DFT results

Calculations on the (11-20) facet of ilmenite cadmium metastannate in #148 (8.2 Å film) with PBEsol yield a surface energy of 1.2 J/m2.
Calculations on nitrogen-site carbon (site 4 of 4) in monoclinic Si2GeN4 in #11 (1 in 16) with PBE yield a net spin moment of the cell of 0.999 μB and a largest spin moment on one atom of 0.353 μB.
With PBE, we obtain for the (110) facet of tetragonal V2CN in #123 (4.1 Å film) a mean distance to the nearest neighbour of 1.989 Å, a distance between the film's outermost nuclei of 2.179 Å and a shortest distance between two atoms of 1.954 Å.
Calculations on a neutral gallium-site vacancy (site 1 of 2) in γ-gallium monoselenide in #160 (28-atom cell, Ga-rich) with MACE-MPA-0+D3(BJ) (machine-learned potential) yield a defect formation energy of 2.3 eV.
Calculations on the (100) facet of orthorhombic CoPtGeSi in #31 (8.7 Å film) with r²SCAN+rVV10 yield a computed band gap of 0.0 eV.
Calculations on SnSSe in P3m1 with PBE+D3(BJ) yield a lattice constant a of 3.749 Å, a lattice constant c of 17.69 Å, a density of 5.317 g/cm³, a mean distance to the nearest neighbour of 2.639 Å and a mean spacing of the layers of 5.895 Å.
With MACE-MPA-0 (machine-learned potential), we obtain for B11 ZrAg (remark: doubtful: it relaxed to a cell whose proportions differ from the given one's by over 8%) an energy of formation of -0.1 eV/atom.
Calculations on the (010) facet of orthorhombic PtNiGe2 in #31 (11.2 Å film) with r2SCAN yield a work function of 4.8 eV.
Calculations on monoclinic InGaAlSb3 in #6 with PET-OMat-S+D3(BJ) (machine-learned potential) yield an energy of formation of 0.0 eV/atom.
Calculations on aluminum-site silver in rhombohedral TaAlCSi in #160 (25% Ag) with PBEsol yield a density of states within about 0.4 eV of the Fermi level of 0.292 states/eV per atom.
With r2SCAN, we obtain for tetragonal ordered Ga0.6Al0.4N in #119 a lattice constant a of 3.150 Å and a lattice constant c of 22.20 Å.
With revPBE+D3(BJ), we obtain for tin-site gallium in cubic Sn4GeC3 in #215 (12.5% Ga) a computed gap between filled and empty levels of 0.000 eV.
With PBE, we obtain for the (11-20) surface of MgPbSSe in R3m (8.1 Å film) an ionization energy of 5.2 eV.
With PBEsol, we obtain for monoclinic MgZnSi2O6 in #15 (remark: doubtful: the cell and its end members may not have kept one structure) an energy of mixing from MgSiO3 and ZnSiO3 in the C2/c structure of -13.68 meV/atom.
Calculations on orthorhombic Zn5S2Se2Te in #44 with PET-OMAD-S (machine-learned potential) yield an energy of formation of -0.7 eV/atom.
With r2SCAN, we obtain for monoclinic SrCaZn4P4 in #12 a shortest distance between two atoms of 2.416 Å.
With GFN1-xTB (tight binding), we obtain for monoclinic ordered ZrSe1.5S0.5 in #4 (remark: doubtful) a mean electron mass of 5.27 m_e.
Calculations on Cd substituting for Sb in rhombohedral Sb2Te3 in R-3m (1 in 14) with r²SCAN+D3(BJ) yield a substitution energy of -0.4 eV.
With HSE06, we obtain for Ge substituting for In in InAl5N6 in P3m1 (1 in 4) (remark: doubtful) a net spin moment of the cell of 0.000 μB and a largest spin moment on one atom of 0.000 μB.
Calculations on copper-site manganese (site 1 of 2) in kesterite copper zinc tin selenide (1 in 8) with PBE yield a lattice constant a of 5.808 Å, a lattice constant c of 11.57 Å, a mean distance from the doped site to its 4 nearest neighbours of 2.522 Å and a change in volume per atom of 1.604 %.
With PBEsol, we obtain for triclinic Na3LiB4O8 in #1 (remark: doubtful) a hole mass (harmonic mean over directions) of 2.730 m_e.
Calculations on rhombohedral LiFe6Si4 in #166 with LDA yield a net moment of 0.8 μB/atom.
Calculations on monoclinic CaAsP2 in #12 with PET-OMAD-S (machine-learned potential) yield a shear modulus (Hill average) of 30.00 GPa, a Young's modulus (Hill average) of 75.11 GPa, a highest zone-centre vibration of the computed cell of 428.8 cm⁻¹, an energy of mixing from CaAs3 and CaP3 in the C2/m structure of 33.07 meV/atom, a Poisson's ratio (Hill average) of 0.252 and a longitudinal speed of sound in a polycrystal of 4.996 km/s.
With PBEsol, we obtain for Cs2PO3F in Pnma a volume of 20 Å³/atom. Measurements on it find a volume of 20.65 Å³/atom (100 K, diffraction).
With PBE+D3(BJ), we obtain for the (11-20) facet of trigonal Al2NP in #156 (6.9 Å film) an electron affinity of 3.6 eV.
With PBEsol, we obtain for a (11-20) film of molybdenum monophosphide (MoP) (about 10 Å thick, with C for the outermost P) a work function of 4.2 eV.
With PBE, we obtain for the (11-20) surface of BaGeF6 in R-3m (11.2 Å film) a mean distance to the nearest neighbour of 1.958 Å, a distance between the film's outermost nuclei of 10.09 Å and a shortest distance between two atoms of 1.811 Å.
With PET-MAD-S 1.6+D3(BJ) (machine-learned potential), we obtain for a sheet of AlNbAs2Br2 in Pm (1 layer) (remark: doubtful: it relaxed to a cell whose proportions differ from the given one's by over 8%) an energy of formation of -0.5 eV/atom.
With r2SCAN, we obtain for the (010) surface of Al3PAsSb in Cm (6.1 Å film) a computed smallest direct gap of 0.571 eV.
Calculations on SrCa3Hg2Sn2 in P-4m2 with BLYP yield a transverse speed of sound in a polycrystal of 2.036 km/s and an elastic Debye temperature of 213.2 K.
With r2SCAN, we obtain for the (100) surface of Nb4CN2 in I4/mmm (11.1 Å film) a density of states within about 0.2 eV of the Fermi level of 0.481 states/eV per atom.
With PET-OMat-S (machine-learned potential), we obtain for the (11-20) surface of MgZnTe2 in P3m1 (4.4 Å film) a surface energy of 0.2 J/m2.